Computed values

At the r2SCAN+D3(BJ) level, the (1 1 1) face of cubic YTh3 (#221) (11.5 Å thick) shows a specific surface energy of 1.19 J m⁻².
According to r²SCAN, the (1 1 1) face of Ge-I (10.0 Å thick hydrogen-passivated film) has an ionisation energy of 4.69 eV.
At the GGA-PBE level, the (1 0 0) face of tetragonal CaMoS2Cl (#119) (7.6 Å thick) shows an electron affinity χ of 4.87 eV.
Measurements on GaAs (F-43m) find a band gap of 1.43 eV (zincblende). At the GGA-PBEsol level, zincblende GaAs (remark: doubtful: the gap is so narrow that the bands may be crossed or inverted) shows a calculated minimum direct band gap of 0.019 eV.
According to r²SCAN, a sheet of Tl5InI6 (remark: doubtful: it includes the strain energy of another functional's geometry) has a ΔHf of -0.77 eV per atom.
According to GGA-PBE, the (11-20) face of trigonal ordered AlP0.5As0.5 (#156) (9.8 Å thick) has a calculated E_gap of 1.69 eV.
At the PET-OMat-S (machine-learned potential) level, monoclinic ordered In0.125Ga0.5Al0.375Sb (#6) shows a polycrystalline shear modulus in the Voigt-Reuss-Hill approximation of 26.43 GPa, an E_VRH of 66.06 GPa and an ω_max(Γ) of the simulation cell of 308.1 cm^-1.
According to r2SCAN+D3(BJ), CaN2 (I4/mmm) has a density of states within about 0.4 eV of the Fermi energy of 0.451 states/eV per atom.
According to LDA, a (001)-oriented film of AgCl (approximately 11 Å thick, with Na on the outermost Ag sites) has an electron affinity χ of 3.44 eV.
According to PBE+D3(BJ), a Sc(Mo) center (site 2 of 2) in hexagonal ordered W0.25Mo0.75Se2 (#187) (1 out of 9) has a length of lattice vector a of 3.311 Å, a c-axis length of 25.22 Å, an average nearest-neighbor distance at the 6-coordinate dopant site of 2.618 Å and a relative change in volume per atom of 1.208 %.
According to GGA-PBE, a neutral Ir(Mn) center in cubic FeIrMn2 (#225) (relative to the pure elements, supercell of 32 atoms) has a ΔEf of 0.66 eV.
According to PBE+D3(BJ), a neutral Se(Mo) center in trigonal TiMoS3Se (#156) (relative to the pure elements, supercell of 24 atoms) has a ΔEf of 5.51 eV.
According to PET-OMat-S (machine-learned potential), a Ba(Ce) center in tetragonal CeCo2Si2 (#139) (1 out of 5) has an energy of substitution of 2.73 eV.
At the GGA-PBEsol level, the (11-20) face of trigonal VBGe2 (#156) (3.6 Å thick) shows a mean distance to the closest neighbouring atom of 2.185 Å, a separation of the film's two opposite outermost atomic planes of 3.152 Å and a shortest interatomic distance of 2.069 Å.
According to GGA-PBEsol, a 2D slab of ordered MoSe0.5STe0.5 (remark: doubtful) has an electron affinity χ of 3.71 eV.
At the GGA-PBE level, the (11-20) face of trigonal ordered AlAs0.5Sb0.5 (#156) (8.4 Å thick) shows a calculated minimum direct band gap of 1.426 eV.
According to rev-vdW-DF2, monoclinic ordered TaWS0.5Se3.5 (#6) has a density of states within about 0.4 eV of the Fermi energy of 0.341 states/eV per atom.
At the GGA-PBEsol level, monoclinic PtPdTe4 (#14) shows a length of lattice vector a of 6.585 Å, a lattice constant b of 6.576 Å, a c-axis length of 6.556 Å, a mass density of 9.499 g/cm^3, a mean distance to the closest neighbouring atom of 2.701 Å and a β (conventional cell) of 90.80 deg.
In experiments on MgZn2O3 (alloy, P63mc), the band gap is 3.99 eV (film, optical transmission). At the B3LYP level, a neutral Mg vacancy in MgZn2O3 (P63mc) (48-atom cell) shows a calculated max. energy gap near EF of 2.138 eV, a calculated gap between the highest occupied and lowest unoccupied levels of 0.857 eV, a net spin magnetization integrated over the cell of 2 Bohr magnetons and a largest on-site spin moment of 0.486 Bohr magnetons.
According to PET-OMat-S (machine-learned potential), cubic NiSiAs (#216) has a ΔHf of -0.14 eV per atom.
At the GGA-PBEsol level, the (1 0 0) face of orthorhombic LiGaS2 (#33) (6.5 Å thick) shows an ionisation energy of 5.99 eV.
According to LDA, the (11-20) face of hexagonal HfSe (#187) (5.2 Å thick) (remark: doubtful) has a density of states within about 0.2 eV of the Fermi energy of 0.806 states/eV per atom.
According to PBE+D3(BJ), a 2D slab of monoclinic ordered W0.75Mo0.25S2 (#8) (2L) (remark: doubtful) has an ionisation energy of 5.22 eV.
According to r²SCAN, ScBi2AlO6 (R3) has a calculated max. energy gap near EF of 3.484 eV and a calculated gap between the highest occupied and lowest unoccupied levels of 3.484 eV.
According to GGA-PBE, the (100) surface of PtCdPb (P4/nmm) (9.5 Å film) has a mean distance to the closest neighbouring atom of 2.769 Å, a separation of the film's two opposite outermost atomic planes of 7.782 Å and a shortest interatomic distance of 2.680 Å.
At the LDA level, the (1 0 1) face of tetragonal Cu2Al3 (#139) (10.9 Å thick) shows a work function of 4.47 eV.
According to r²SCAN, the (1 1 0) face of orthorhombic TiIrSi2 (#26) (8.9 Å thick) has a work function of 4.74 eV.
At the PBE+D3(BJ) level, cubic ordered InSb0.75As0.25 (#215) shows a mean atomic volume of 33.6 Å3/atom.
According to GGA-PBEsol, Cs2FCl (R-3m) (under -1.2% of biaxial strain in the (0001) plane (on the ordered crystal's own axes)) has a calculated max. energy gap near EF of 5.054 eV and a calculated gap between the highest occupied and lowest unoccupied levels of 5.054 eV.
At the GGA-PBEsol level, a neutral Ge(Si) center (next to 5 Si and 5 W) in orthorhombic W3Ge2Si4 (#42) (27-atom simulation cell) shows a mean outward relaxation of the nearest neighbours around the defect of 0.022 Å and a maximum atomic displacement in the host lattice of 0.029 Å.
According to GGA-PBE, Sr3VRuO7 (I4mm) (remark: doubtful) has a density of states within about 0.4 eV of the Fermi energy of 0.380 states/eV per atom.
Experiment gives bulk Ga2O3 (β, C2/m) a smallest direct gap of 4.9 eV (ARPES). According to PBE+D3(BJ), the (1 0 0) face of monoclinic Ga2O3 (17.7 Å thick) has a calculated minimum direct band gap of 2.398 eV.